Simulation summary

HSE06 hybrid DFT predicts that hexagonal GeSb4Te7 in P-3m1 (remark: doubtful: the step to a band edge, which was taken from another method's bands, may not hold here) has a calculated band gap of 0.30 eV. Experimentally, GeSb4Te7 (amorphous) has an optical gap of 0.5 eV (film, optical transmission).

DFT-LDA predicts that BAlP₂ in R3m has a calculated band gap of 0.39 eV.

SevenNet-0 (machine-learned potential) gives In₂GaAlAs₄ in P3m1 a volume of 26.6 Å³ per atom.

GGA-PBEsol predicts that Au₉InSn₂ in P2 (+1.2% isotropic strain within the (001) plane) has a density of states within about 0.4 eV of the Fermi level of 0.310 states/eV per atom and a mean in-plane stress, positive in tension of 1.161 GPa.

rev-vdW-DF2 gives BiBr in C2/m a volume of 35.0 Å³ per atom.

GFN1-xTB (tight binding) predicts that simple cubic Ge has a density of states within about 0.2 eV of the Fermi level of 0.518 states/eV per atom, a mean Fermi velocity of 12.21 10⁵ m/s, a shear modulus (Hill average) of 28.68 GPa, a Young's modulus (Hill average) of 78.51 GPa, an elastic constant C11 of 150.8 GPa and an elastic constant C12 of 74.26 GPa. When Ge (Fd-3m) is measured, the shear modulus is 53.82 GPa (298 K, quasi-isotropic) and the Young's modulus is 138 GPa.

PBEsol+U gives Ba₃HfTi₂O₉ in P4/mmm a calculated band gap of 2.10 eV.

HSE06@PBE predicts that Ga2AlN3 in Cm has a calculated smallest direct gap of 3.899 eV. When Ga2AlN3 (alloy, P63mc) is measured, the band gap is 4.09 eV (film, photoluminescence peak).

PET-OMat-S (machine-learned potential) predicts that α-Mg₃Bi₂ in P3̄m1 (remark: without LO-TO splitting) has a highest zone-center phonon frequency of 214 cm⁻¹.

GGA-PBE gives ZrTiGe₂Si₂ in F222 (+1.5% isotropic strain within the (001) plane) a density of states within about 0.2 eV of the Fermi level of 0.359 states/eV per atom, an energy relative to the unstrained cell of 5.786 meV/atom and a mean in-plane stress, positive in tension of 3.759 GPa.

revPBE predicts that WMoO₆ in P4cc (+2% isotropic strain within the (110) plane) (remark: doubtful: the gap is so narrow that the bands may be inverted) has a hole mass (harmonic mean over directions) of 2.559 m_e.

SevenNet-0 (machine-learned potential) predicts that MoNb₅N₆ in Cmmm has a bulk modulus of 307 GPa.

GGA-PBE predicts that RuCo₅Ni in Cm ([010] axis strained uniaxially by +2.4%) has a longest distance from Ni to its first shell of neighbours of 2.589 Å and a mean transverse strain of -0.730 %.

GFN1-xTB (tight binding) gives SnSi₅C₆ in R3 a hole mass (harmonic mean over directions) of 1.037 m_e, a shear modulus (Hill average) of 119.1 GPa, a Young's modulus (Hill average) of 296.2 GPa, an elastic constant C11 of 366.8 GPa and an elastic constant C12 of 121.2 GPa.

MACE-MPA-0 (machine-learned potential) gives Ba2ZrSnO6 in P4/mmm (-1% uniaxial strain along [110]) a volume of 15.0 Å³ per atom.

HSE06@PBE gives Na₂CO₃ in P6₃/mmc ((0001) plane strained biaxially by +4.5%, remaining dimensions unchanged) a calculated band gap of 4.73 eV.

GGA-PBEsol gives CoFe in Cmmm (-1% isotropic strain within the (001) plane) a net magnetic moment of 2.16 μB per atom. Experimentally, unstrained CoFe (Pm-3m) has a saturation moment per atom of 2.5 μB (0 K).

GGA-PBEsol predicts that NiFeSb in F-43m (remark: not the ground state) has an elastic Debye temperature of 246.7 K.

GGA-PBE predicts that HfWN₂ in P6̄m2 ([0001] axis strained uniaxially by -0.8%) has a density of states within about 0.2 eV of the Fermi level of 0.325 states/eV per atom, an energy relative to the unstrained cell of 0.733 meV/atom and a uniaxial stress, positive in tension of -2.523 GPa.

r2SCAN+D3(BJ) predicts that AlGaAs2 in Cm has a calculated smallest direct gap of 1.564 eV.

GGA-PBE gives SiGe in P3m1 (+0.8% biaxial strain in the (0001) plane) a calculated band gap of 0.28 eV. In the lab, Si0.5Ge0.5 (alloy, amorphous) shows an optical gap of 1.43 eV (film, hydrogenated a-Si,Ge:H, about 50 at.% Ge, magnetron sputtered, Tauc plot).

GGA-PBE gives Co₄NiSi₁₀ in C2/m ([001] axis strained uniaxially by -0.8%) a longest distance from Si to its first shell of neighbours of 2.704 Å and a mean transverse strain of 0.297 %.

revPBE gives TiIrSi₂ in Pmn2₁ (remark: doubtful: it includes the strain energy of another functional's geometry) a formation energy of -0.57 eV per atom.

GGA-PBEsol gives Zn₅Ga in P6̄m2 ([11̄00] axis strained uniaxially by -3%) a lattice constant a of 2.619 Å, a lattice constant c of 14.62 Å, a density of 7.469 g/cm³, a mean distance to the nearest neighbour of 2.619 Å, a shortest distance from Zn to its first shell of neighbours of 2.619 Å and a longest distance from Zn to its first shell of neighbours of 3.099 Å.

r2SCAN meta-GGA predicts that LaYNb₂O₈ in P2 (remark: doubtful: the result may have an error that comes from the set-up or the analysis) has a longest distance from Nb to its first shell of neighbours of 2.274 Å.

GGA-PBEsol predicts that CoNiCuAl₃ in Pm (-2.25% isotropic strain within the (010) plane) has a net magnetic moment of 0.07 μB per atom.

r2SCAN meta-GGA predicts that lisitsynite (KBSi₂O₆) (pressurized to 1.5 GPa) has a mean electron effective mass of 0.52 electron masses.

GGA-PBEsol predicts that a freestanding sheet of PbS has an electron affinity of 2.88 eV.

DFT-LDA predicts that Ga₂PSb in Ima2 (remark: doubtful: it includes the strain energy of another functional's geometry) has a formation energy of -0.19 eV per atom.

PET-OMat-S (machine-learned potential) gives TiHf₂CN₂ in P3̄m1 a shear modulus (Hill average) of 163.7 GPa, a Young's modulus (Hill average) of 401.8 GPa, an elastic constant C11 of 458.6 GPa, an elastic constant C12 of 137.1 GPa, an elastic constant C13 of 142.2 GPa and an elastic constant C33 of 449.0 GPa.

r2SCAN meta-GGA gives Fe₂PtPd in P4/mmm (spin-unpolarized) a calculated band gap of 0.00 eV.

PBE+D3(BJ) gives sphalerite (ZnS) a volume of 19.4 Å³ per atom. Experimentally, ZnS (F-43m) has a volume of 20.51 Å³/atom (diffraction).